Computed values

rock-salt InN was studied in DFT-PBEsol (remark: without LO-TO splitting), where its maximum zone-center phonon frequency (no LO-TO splitting) equals 274 cm^-1. In experiments on InN (F-43m), the highest zone-centre phonon is 457 cm⁻¹ (film, Raman scattering).